Computed values

Calculations on the (100) face of magnesium mercury zinc sulfide Mg2HgZnS4 in I-42m (film thickness 8.5 Å) with PBEsol yield an ionisation energy of 5.7 eV.

Calculations on a v(Tl)^{×} center in Tl2CdGeSe4 in I-42m (pure-element reservoirs, 32-atom supercell) with r²SCAN yield a formation energy E_f of 1.5 eV.

As measured, ScS (Fm-3m) has a volume of 17.23 Å³/atom (diffraction). Calculations on rock-salt scandium monosulphide with r2SCAN+rVV10 yield an atomic volume of 18 Å^3/atom.

Calculations on a film, in (001) orientation, of RhAsTe (t ≈ 12 Å, outermost As atoms replaced with Bi) with PBEsol yield an EA of 4.4 eV.

With r2SCAN+D3(BJ), we obtain for a v(Sc)^{×} center in scandium gallium aluminum nitride Sc2GaAl2N5 in R-3m (pure-element reservoirs, 40-atom supercell) a formation energy E_f of 9.5 eV.

Calculations on a Bi(In)^{×} center (4-fold site) in Au-In-Sn-Bi compound Au2In2SnBi in R3m (simulation box of 24 atoms) with HSE06 yield an electronic density of states near the Fermi level (within about 0.4 eV) of 0.351 states/eV per atom.

With PBEsol, we obtain for a v(Hf)^{×} center in scandium hafnium platinum silicide ScHfPt4Si2 in Amm2 (simulation box of 32 atoms) an electronic density of states near the Fermi level (within about 0.4 eV) of 0.335 states/eV per atom.

With HSE06, we obtain for the (110) face of Y-Ru-Cu compound Y5RuCu4 in P4/mmm (film thickness 7.2 Å) (remark: doubtful: it includes the strain energy of another functional's geometry) a surface energy per unit area of 1.3 J/m².

Calculations on Sc5AsSe4 (100) in Immm (film thickness 7.6 Å) with PBEsol yield a ⟨d_NN⟩ of 2.626 Å, a distance between the top and bottom atomic planes of the slab of 6.168 Å and a smallest interatomic separation of 2.548 Å.

Calculations on Ta substituting for Zr (site 2 of 5) in Hf3Zr5N8 in P3m1 (6.67% Ta) with r²SCAN yield an a-axis lattice constant of 3.161 Å, a unit cell dimension c of 21.86 Å, a ⟨d⟩ from the doped site to its 6 NNs of 2.230 Å and a per-atom volume change ΔV/V_0 of -0.608 %.

With r2SCAN+D3(BJ)-ATM, we obtain for MgZn4Se4Te (010) in Imm2 (film thickness 4.1 Å) a theoretical E_g (direct) of 2.498 eV.

Calculations on the (10-10) face of V-Mo-Cr compound V3Mo2Cr4 in P-3m1 (film thickness 14.4 Å) with N12 yield a vacuum work function of 3.6 eV.

With mBEEF, we obtain for the (110) face of Ru-Ir compound RuIr3 in P4/mmm (film thickness 5.7 Å) (remark: doubtful) an electronic density of states near the Fermi level (within about 0.2 eV) of 1.208 states/eV per atom.

With AM05, we obtain for a Sn(Ca) center in Ca2CuO3 (dicalcium cuprate) in Immm (on 1 of 10 sublattice sites) an electronic density of states near the Fermi level (within about 0.4 eV) of 0.161 states/eV per atom.

With r²SCAN, we obtain for the Cs-Rb-Ag-Bi compound Cs3RbAg2Bi2 in Pm a heat of formation of -0.4 eV per atom.

With PBEsol, we obtain for the (010) face of Ta-Nb-W compound Ta2NbW3 in Cmmm (film thickness 20.4 Å) an electronic density of states near the Fermi level (within about 0.2 eV) of 0.750 states/eV per atom.

Calculations on a Zn(Ni) center in Cr-Ni compound Cr3Ni in Pm-3n (on 1 of 8 sublattice sites) with r²SCAN yield an electronic density of states near the Fermi level (within about 0.4 eV) of 1.262 states/eV per atom.

With HSE06, we obtain for the (101) surface of NaBeP in P4/nmm (13.0 Å film) a surface energy per unit area of 0.8 J/m².

With EV93, we obtain for a film, in (100) orientation, of Ca-Pd-In compound CaPd4In2 (roughly 8 angstroms thick, using the ordered phase's crystallographic axes, outermost indium atoms replaced by lead) (remark: doubtful) an electronic density of states near the Fermi level (within about 0.2 eV) of 0.596 states/eV per atom.

With r²SCAN, we obtain for a v(K)^{×} center in elpasolite K2NaCrF6 (simulation box of 30 atoms) a net spin magnetic moment per cell of 8 μ_B and a maximum spin magnetic moment on a single atom of 2.437 μ_B.

With LAK, we obtain for the barium iridium sulfide BaIrS2 in Cmcm an electronic density of states near the Fermi level (within about 0.4 eV) of 0.434 states/eV per atom.

With PET-OMat-S (machine-learned potential), we obtain for Sn2Si5C4Ge3 in Cm a heat of formation of 0.3 eV per atom.

Calculations on a Pd(Ag) center (13-fold site) in Ca-Sc-Ag compound Ca2ScAg3 in P4/mmm (doped with 8.33% palladium) with HSE12s yield an electronic density of states near the Fermi level (within about 0.4 eV) of 0.608 states/eV per atom.

With HISS, we obtain for a neutral Cu vacancy (site 2 of 6) in Mg3Cu8Zn in Cm (36-atom cell) an electronic density of states near the Fermi level (within about 0.4 eV) of 0.255 states/eV per atom.